First-principles data

Calculations on GaAlN2 (space group P3m1, #156) ((0001) in-plane biaxial strain of +1.5%) with MACE-MPA-0+D3(BJ) (machine-learned potential) yield an E_strain of 6.323 meV per atom and a direction-averaged in-plane stress σip (positive for tension) of 5.991 GPa.
Experimentally, Fe0.5Ni0.5 (alloy, Fm-3m) has a saturation moment per atom of 1.69 μB (experimental value quoted from Swartzendruber et al.). With PBE, we obtain for L10 NiFe a net spin moment of 1.62 μB/atom.
Calculations on β-silicon nitride (starting from the P63 structure) with SevenNet-l3i5+D3(BJ) (machine-learned potential) yield an E − E(P63/m) of 0.00 meV per atom.
With PBEsol, we obtain for CdHgZn3S5 (space group R3m, #160) ((11-20) in-plane biaxial strain of -2.25%) a hole effective mass (harmonic mean over directions) of 0.394 mₑ, an E_strain of 7.794 meV per atom and a direction-averaged in-plane stress σip (positive for tension) of -2.426 GPa.
Calculations on K2PtC2 (space group P-3m1, #164) with HSE06@PBE yield a theoretical band gap of 1.67 eV.
With r2SCAN, we obtain for PZT 50/50 (space group Pmm2, #25) ((001) in-plane biaxial strain of +3%) (remark: doubtful: the cells may differ in a second way, such as a distortion that only some of them made, so their differences needn't come from the stated change) a theoretical band gap of 3.06 eV.
Calculations on SnGe7Si4 (space group Cm, #8) with GFN1-xTB (tight binding) yield a V/N of 24.1 Å3/atom.
With PBE+D3(BJ), we obtain for In4Te2SeS (space group P3m1, #156) ((0001) in-plane biaxial strain of +3%) a V/N of 32.7 Å3/atom.